Calculated properties

RbBrF$_4$ (I4/mcm) by r²SCAN+rVV10 → computed band gap 3.8 eV
BaSrPdO3 (Imm2) by hybrid DFT (HSE06) → computed band gap 2.0 eV
RbFeF$_3$ (P4/mmm) by r²SCAN+rVV10 → computed band gap 1.3 eV
Sb$_2$O$_3$ (P321) by r²SCAN+rVV10 → computed band gap 2.4 eV; vs experimental value: Sb2O3 (Fd-3m): optical gap = 4.0 eV (roughly, for indirect transitions, at an unstated temperature, by optical measurements)
CsLiWO$_4$ (F-43m) by hybrid DFT (HSE06) → computed band gap 6.0 eV
RbAgBr$_3$ (P2$_1$/c) by hybrid DFT (HSE06) → computed band gap 1.2 eV
CsCl-type LiF by hybrid DFT (HSE06) → computed band gap 10.2 eV; vs experimental value: LiF (Fm-3m): band gap = 14.0 eV
LaPd$_2$Al$_3$ (C2/m) by DFT (r2SCAN) → computed band gap 0.0 eV; vs experimental value: LaPd2Al3 (P6/mmm): band gap = 0 eV (a metal, no gap)
Bi$_4$Pt$_3$Se$_3$ (P31m) by hybrid DFT (HSE06) → computed band gap 0.0 eV
AgNiCoF$_6$ (Cccm) by r²SCAN+U → computed band gap 1.3 eV
Tl$_2$S (P-3) by hybrid DFT (HSE06) → computed band gap 1.1 eV; vs experimental value: Tl2S (R-3): band gap = 1.0 eV (approximate)
Ti$_2$SeS$_3$ (Pm) by hybrid DFT (HSE06) → computed band gap 0.3 eV
Sb$_3$As (R3) by r²SCAN+rVV10 → computed band gap 0.3 eV
TiO$_2$ (I4/mmm) by r²SCANh → computed band gap 2.9 eV; vs experimental value: TiO2 (phase not stated): band gap = 3.2 eV
NbS$_2$Cl$_2$ (C2/m) by hybrid DFT (HSE06) → computed band gap 2.4 eV; vs experimental value: band gap = 1.89 eV (single crystal, 298 K, indirect, optical absorption)
K$_6$MgSi$_8$ (Pnnm) by hybrid DFT (HSE06) → computed band gap 1.9 eV
CaBi$_2$Al$_2$O$_7$ (R32) by hybrid DFT (HSE06) → computed band gap 4.6 eV
BiF$_5$ (Pmmn) by r²SCAN+D4 → computed band gap 2.6 eV
MnAlO$_2$(OH)$_2$ (Pm) by DFT (r2SCAN) → computed band gap 0.7 eV
Bi2B6O9S3 (P-1) by r²SCAN+rVV10 → computed band gap 1.7 eV
V$_2$MoB$_6$ (C2/m) by DFT (PBE) → computed band gap 0.0 eV
Pb2In2Sb2Te3 (R-3m) by r²SCAN+rVV10 → computed band gap 0.1 eV
Cu$_4$NbS$_4$Cl (Ima2) by hybrid DFT (HSE06) → computed band gap 1.6 eV
Hf3BiN (Cmcm), no spin by DFT (r2SCAN) → computed band gap 0.0 eV
NiCr$_2$S$_4$ (I4$_1$md) by DFT (r2SCAN) → computed band gap 0.1 eV
WIrAl$_2$ (P4/nmm) by DFT (r2SCAN) → computed band gap 0.0 eV
CuHgSCl (Pmma) by HSE06+D3 → computed band gap 2.2 eV; vs experimental value: CuHgSCl (orthorhombic): band gap = 1.52 eV (298 K)
BiCuIn$_2$Te$_2$ (I-4m2) by hybrid DFT (HSE06) → computed band gap 0.0 eV
MnCrTe$_2$ (P-3m1) by r²SCAN+rVV10 → computed band gap 0.0 eV
Ag$_2$CO$_3$ (Cmcm) by hybrid DFT (HSE06) → computed band gap 1.9 eV; vs experimental value: Ag2CO3 (P21/m): optical gap = 2.36 eV (from a Tauc plot for an indirect gap, at an unstated temperature, by diffuse reflectance, on a powder)
Cs$_2$Pt (Pnma) by hybrid DFT (HSE06) → computed band gap 2.5 eV
SrAgP (P6$_3$/mmc) by DD-RSH-CAM with spin-orbit coupling → computed band gap 0.8 eV